| Crystal | Symmetry | System | experimental value | Functional | Remark | Result |
|---|---|---|---|---|---|---|
| Ge3 O8 Pb1 | #65 | - | - | vdW-DF | doubtful: the gap is so narrow that the bands may be inverted | average electron effective mass 0.14 mₑ |
| Ir3 Ti1 | #194 | - | Ir3 Ti1 (Pm-3m): volume 14.36 Å³/atom (diffraction) | DFT-r2SCAN | - | volume 14.3 Å³/atom |
| C1 Si3 | #156 | - | - | DFT-HSE06 | - | calculated Eg 0.00 eV |
| La1 Zr3 | #123 | - | - | DFT-r2SCAN | - | N(E) within ~0.2 eV of EF 1.345 states/eV per atom; average vF 3.391 10⁵ m/s; direction-averaged Drude plasma frequency 4.599 eV; Drude plasma energy ħω_p along the c axis 4.035 eV; orientation-averaged ρλ product 9.928 10⁻¹⁶ Ω m²; in-plane ρ0 × λ (⊥ c) 8.526 10⁻¹⁶ Ω m² |
| Al2 Co3 Cu1 | #99 | - | - | DFT-PBEsol | - | volume 11.4 Å³/atom |
| alpha-rubidium azide | - | - | - | OFR2 | - | calculated Eg 4.22 eV |
| Hg1 S4 Se1 Zn4 | #44 | - | - | DFT-HSE06 | - | calculated Eg 2.13 eV |
| Ge2 O8 Ti1 Zr1 | #44 | same cell size and shape as Hf₂ZrTiO₈ | - | HISS | - | calculated Eg 3.54 eV |
| ZnSiN2 | R-3m | at 2 GPa | - | HSE06@PBE | - | calculated direct band gap 4.333 eV |
| CaLaAgCu | F-43m | - | - | DFT-r2SCAN | - | volume 24.8 Å³/atom |
| Al6 As2 P3 Sb1 | #115 | - | - | DFT-PBEsol | without LO-TO splitting | highest Γ-point phonon frequency 436 1/cm |
| Ba2CaNbO6 | C2/m | -1.5% uniaxial strain along [100] | - | DFT-HSE06 | - | calculated Eg 0.00 eV |
| Au1 Ni1 Pt1 Ta1 | #119 | - | - | r2SCAN+rVV10 | - | volume 14.8 Å³/atom |
| CsRbCdZrO4 | I-4 | - | - | DFT (LDA) | - | volume 20.2 Å³/atom |
| rhombohedral β-CuCNS | - | uniaxial [112̄0] strain of +2% | CuCNS (rhombohedral beta-CuCNS, R3m): smallest direct gap 3.84 eV (film, UV-vis absorption) | DFT-r2SCAN | - | calculated direct band gap 2.741 eV |
| BaLaZn2Sn2 | P-3m1 | on the lattice of BaSrZn2Sn2 | - | DFT-PBEsol | doubtful | Drude plasma energy ħω_p along the c axis 0.806 eV; product of resistivity and electron mean free path along the c direction 282.4 10⁻¹⁶ Ω m² |
| diiron silicide (Fe₂Si) | #164 | - | - | DFT-r2SCAN | doubtful; without LO-TO splitting | highest Γ-point phonon frequency 376 1/cm |
| C6 Mo1 Nb2 Ta1 Ti2 | #5 | - | - | PET-OMat-S (machine-learned potential) | - | elastic Debye temperature θD 700.6 K |
| Au1 Ir4 Lu1 | #216 | same cell size and shape as LuNi₄Au | - | DFT-PBEsol | without LO-TO splitting | highest Γ-point phonon frequency 424 1/cm |
| Ag2 Cu1 Pt3 | #164 | - | - | DFT-HSE06 | without LO-TO splitting | highest Γ-point phonon frequency 229 1/cm |
| Ca1 Ni1 O6 Ru1 | #149 | - | - | DFT-PBEsol | - | transverse elastic wave velocity in the polycrystal 2.990 km/s; elastic Debye temperature θD 438.6 K |
| Ag1 Ca1 Cl1 Te1 | #166 | - | - | DFT (LDA) | - | direction-averaged hole mass mh (harmonic mean) 0.466 mₑ; G_VRH 14.14 GPa; Young's modulus (Voigt–Reuss–Hill average) 39.25 GPa; C11 77.49 GPa; C12 52.41 GPa |
| B1 In2 La1 Ru2 | #123 | - | - | DFT-PBEsol | - | electron-phonon resistivity at 300 K 33.6 micro-ohm cm |
| Ca2 O10 Si1 Sn1 Ti2 | #5 | +2.25% biaxial strain parallel to (010), zero out-of-plane strain | - | rigid-ion Morse (force field) | without LO-TO splitting | highest Γ-point phonon frequency 904 1/cm |